Computed values

Calculations on HgLi2K3F8 (P-3m1, trigonal) with r²SCAN yield a volume of 16 A^3/atom. Calculations on InBi3Se6 (P2_1/m, monoclinic) with r2SCAN shifted to the HSE06 gap + spin-orbit coupling yield a n (λ = 589 nm, E at 12° to c) of 4.42, an index of refraction at 10° to the a-axis for a wavelength of 589 nm of 4.56 and a refractive index for 589 nm light polarised parallel to the b-axis of 4.82. Calculations on fcc Kr (Fm-3m) with r2SCAN+rVV10 yield a stiffness matrix element C11 of 6.5 GPa, a stiffness matrix element C12 of 3.4 GPa and a stiffness matrix element C44 of 3.8 GPa. When it is measured, the C11 is 5.14 GPa (10 K, inelastic neutron scattering), the C12 is 1.725 GPa (fcc, single crystal, 114 K, first sound, Brillouin scattering) and the C44 is 1.35 GPa (solid, single crystal, 115 K). With r²SCAN, we obtain for Y4SbS2 (Cmcm, orthorhombic) a reflection dip wavelength λ_dip of 420 nm and a R_min at the reflectivity dip of 28 %. With r2SCAN+rVV10, we obtain for CsKSn2Bi2 (P3m1) a main component Vzz of the EFG tensor at Cs of -7.88 ×10²¹ V/m², a η of the EFG at Cs of 0.00, a Cs quadrupolar coupling constant CQ (absolute value) of 0.653 MHz, a highest nuclear quadrupole resonance frequency of cesium of 0.140 MHz, a main component Vzz of the EFG tensor at K of -0.50 ×10²¹ V/m² and a η of the EFG at K of 0.00. Calculations on CoTe6O13 (P-1) with r2SCAN+U yield a splitting between the top valence band and the next same-spin band of 0.17 eV. Calculations on Ga4Ag3MgCa2 (P-4m2, tetragonal) with r²SCAN yield a Fermi-level density of states of 0.46 per eV per atom. Calculations on ScY3Sb2 (Immm, orthorhombic) with r2SCAN+rVV10 yield a CIELAB lightness L* of 65, an a* value of 3, a colour coordinate b* of -6 and a chroma C* of 7. Calculations on InZn5Sc6 (Immm, orthorhombic) with r²SCAN yield a volume of 19 A^3/atom. Calculations on GaY8P3Se4 (R-3m, rhombohedral) with r²SCAN yield a PDOS(EF) of yttrium 4d orbitals per eV per atom of Y of 0.41, a PDOS(EF) of gallium 4s orbitals per eV per atom of Ga of 0.002, a PDOS(EF) of gallium 4p orbitals per eV per atom of Ga of 0.35, a PDOS(EF) of phosphorus 3p orbitals per eV per atom of P of 0.058 and a PDOS(EF) of selenium 4p orbitals per eV per atom of Se of 0.067. Calculations on Hf2Ag (I4/mmm) with r²SCAN yield a per-atom electron population of the occupied Hf(5d) states of 3.1, a barycentre of the filled part of the Hf 5d band referenced to the Fermi energy of -1.76 eV, a per-atom electron population of the occupied Ag(4d) states of 9.7 and a barycentre of the filled part of the Ag 4d band referenced to the Fermi energy of -5.48 eV. With r²SCAN, we obtain for AuRh2La2Si3 (Amm2, orthorhombic) a volume of 19 A^3/atom.